Relaxed structures from a DFT study of InGaZnO4 (R3m) with Br on 1.56% of the O sites (7.7×10²⁰ cm⁻³); crystal with Ga and Zn in separate layers, periodic array of neutral dopants, site beside 1 Ga and 3 Zn, at the undoped r2SCAN lattice

They can include metastable forms, forms that only their symmetry keeps from distorting, and reference structures, such as a clean host or a free molecule. Many lattices were held, and may come from another functional.

A doped cell (1 Br, 16 Ga, 16 In, 63 O and 16 Zn atoms), relaxed in r2SCAN on the undoped crystal's lattice:
112
Lattice="-6.6213 3.8228 8.5883 6.6213 3.8228 8.5883 0 7.6456 -8.5883" pbc="T T T"
O -0.034 7.626 -6.064
O -0.017 3.858 -4.099
O 1.616 6.687 -4.099
O -3.289 9.525 -4.099
O -0.022 9.525 -4.099
O 3.326 9.566 -4.123
O -1.655 6.69 -3.94
In 0.017 7.655 -2.927
O 1.695 8.624 -1.979
O 0.024 5.72 -1.928
O -1.655 8.629 -1.928
Zn -3.307 5.736 0.035
Zn -0.004 5.736 0.035
Zn -1.655 8.597 0.035
Zn 1.667 8.608 -0.014
Br 4.966 10.513 0.219
O -1.655 4.757 0.547
O -3.329 7.656 0.547
O 0.018 7.656 0.547
O 0.041 1.964 0.561
O 1.66 4.776 0.571
O 3.285 7.584 0.561
O -4.9 10.521 0.561
O -1.655 10.519 0.571
O 1.589 10.521 0.561
Ga -0.003 1.899 2.538
O -1.655 2.85 2.491
O 1.651 2.86 2.542
Ga -1.655 4.77 2.521
Ga 1.651 4.781 2.526
O -3.302 5.739 2.475
O -0.008 5.739 2.475
O 3.314 5.741 2.542
Ga -3.318 7.65 2.521
Ga 0.007 7.65 2.521
Ga 3.32 7.654 2.538
O -4.981 8.61 2.491
O -1.655 8.592 2.475
O 1.67 8.61 2.491
O 4.966 8.641 2.525
Ga -4.978 10.517 2.538
Ga -1.655 10.507 2.526
Ga 1.668 10.517 2.538
O 3.345 11.449 2.525
O -3.318 11.468 2.542
O 0.008 11.468 2.542
Ga 4.966 10.513 2.8
O -4.931 4.799 4.453
O -1.655 4.772 4.468
O 1.62 4.799 4.453
O 4.966 4.761 4.465
O -3.316 7.649 4.468
O 0.005 7.649 4.468
O 3.328 7.681 4.489
O -1.655 10.472 4.453
O 1.694 10.51 4.489
O -0.015 13.389 4.465
In 1.636 2.863 5.473
In -3.303 5.738 5.546
In -0.007 5.738 5.546
In 3.304 5.753 5.473
In -1.655 8.593 5.546
In -3.323 11.454 5.473
In 0.013 11.454 5.473
In -1.655 2.867 5.555
In -4.966 8.601 5.555
In 1.655 8.601 5.555
In 4.966 8.582 5.662
In 3.294 11.478 5.662
O 3.245 3.861 6.513
O -1.655 12.349 6.513
O -3.317 3.824 6.597
O 0.006 3.824 6.597
O 4.966 6.644 6.61
O -4.968 6.684 6.597
O -1.655 6.69 6.612
O 1.658 6.684 6.597
O -3.307 9.562 6.597
O -0.004 9.562 6.597
O 1.616 12.447 6.61
O 3.286 9.543 6.66
Zn -6.195 4.069 8.388
Zn 2.884 4.069 8.388
Zn -1.655 11.931 8.388
Zn -3.251 3.831 8.554
Zn -0.059 3.831 8.554
Zn -4.929 6.737 8.554
Zn -1.655 6.69 8.582
Zn 1.619 6.737 8.554
Zn 4.966 6.676 8.575
Zn -3.333 9.501 8.554
Zn 0.023 9.501 8.554
Zn 1.643 12.431 8.575
O -3.317 5.731 9.134
O 0.006 5.731 9.134
O 3.27 5.787 9.149
O -1.655 8.608 9.134
O 0.026 11.407 9.149
O 1.65 8.598 9.159
Ga -3.31 5.734 11.106
Ga 0 5.734 11.106
Ga 3.313 5.722 11.126
O -1.655 6.69 11.061
O 1.659 6.683 11.13
Ga -1.655 8.601 11.106
Ga 1.66 8.604 11.114
O -0.004 9.564 11.13
Ga -0.009 11.477 11.126
In -1.655 6.69 14.136
In 1.674 6.686 14.061
In 0.006 9.575 14.061
O 0.065 7.683 15.101
